Computed values

Within r2SCANh, chalcopyrite ZnSiP2 (I-42d) is found to have a calculated least direct gap of 2.04 eV, a density of 3.42 g/cm³ and an energy above competing phases of -160 meV/atom. Experimentally, it has a smallest direct gap of 3.03 eV (80 K, thermoreflection) and a density of 3.39 g/cm³ (X-ray). Within r2SCAN+U, ScVF6 (R-3) (remark: the magnetic order is undecided) is found to have a net moment of 0.25 μB/atom. Within PBE, NaPdPS<sub>4</sub> (I4/mcm) is found to have a volume of 25.0 Å³/atom. As measured, it has a volume of 23.33 Å³/atom (diffraction). Mg<sub>3</sub>Au (Pmmn) was studied in r²SCAN, where its volume equals 18.9 Å³/atom. Experimentally, Mg3Au (P-3c1) has a volume of 19.96 Å³/atom (diffraction). CdMn2O3 (P-3m1) was studied in DFT (HSE06), where its band gap of the HSE06 run from which G0W0 starts equals 1.50 eV. Within r2SCAN+rVV10, Li2YVN3 (C2/m) is found to have a net moment of 0.00 μB/atom. EuH<sub>2</sub>S<sub>2</sub> (P-3m1) was studied in r2SCAN+U, with Eu²⁺ and U = 5 eV, where its band gap with the 4f electrons by r2SCAN+U equals 2.18 eV. Within r2SCAN+D4, (SBr<sub>2</sub>)(POBr<sub>2</sub>Cl) (P2<sub>1</sub>/m) is found to have an energy of formation of -0.56 eV/atom. Be(CN)<sub>2</sub> (P-43m) was studied in PBE, where its calculated least direct gap equals 6.34 eV. Sc3GaGe (Cmmm) was studied in r²SCAN, where its net moment equals 0.00 μB/atom. Within r²SCAN, Co<sub>4</sub>Pd<sub>3</sub>Pt (R-3m) is found to have an energy of formation of 0.07 eV/atom. Within r²SCAN, CuZn2AlSe4 (I-42m) is found to have a density of 5.03 g/cm³, an energy above competing phases of 0 meV/atom and a cohesive energy of 3.37 eV/atom.